| formula | symmetry | system | method | volume [Å³ per atom] | expt. |
|---|---|---|---|---|---|
| CoNi2In3 | P4/mmm | - | DFT (r2SCAN) | 15.2 | - |
| Rh2ZnPdBi8 | Pmmm | - | r²SCAN+D3(BJ)-ATM | 25.7 | - |
| monoclinic Ag5As2CuS8 | No. 5 | at 2 gigapascals | DFT (PBEsol) | 20.5 | - |
| monoclinic ordered Mg0.6Zn0.3Hg0.1S0.2Te0.8 | No. 8 | +1% biaxial strain parallel to (100) | DFT (PBEsol) | 30.0 | - |
| rhombohedral GeLiNaO6Te | No. 146 | - | DFT (PBEsol) | 11.7 | - |
| chalcopyrite CuGaS2 | No. 122 | - | DFT (r2SCAN) | 18.8 | volume = 18.72 Å³/atom (diffraction) |
| rhombohedral BiMg2O6Sc | No. 146 | - | MS0 | 11.6 | - |
| fcc Rh | - | -2% biaxial strain parallel to (110) | HISS | 13.1 | unstrained Rh (Fm-3m): volume = 13.75 Å³/atom (diffraction) |
| tetragonal EuGe2NiSn | No. 107 | - | SevenNet-l3i5 (machine-learned potential) | 20.7 | - |
| orthorhombic As2Mo2P | No. 44 | Imm2 ordered phase, 30% dissimilar pairs | DFT (PBEsol) | 16.6 | - |
| triclinic C22H32Te4 | No. 2 | - | r²SCAN+D3(BJ) | 10.3 | - |
| monoclinic Co6HfSi6Zr2 | No. 12 | - | DFT (PBEsol) | 13.2 | - |
| NiAgCuAl | Pmmm | +2% biaxial strain in the (001) plane | mBEEF | 13.2 | - |
| tetragonal Ir5RuSi4Ta2 | No. 139 | - | hybrid DFT (HSE06) | 13.6 | - |
| tetragonal Pb4SSnTe4 | No. 139 | -2.4% [001] uniaxial strain | DFT (PBEsol) | 31.0 | - |
| rhombohedral AlF6Ni | No. 148 | - | PET-OMat-S (machine-learned potential) | 11.5 | - |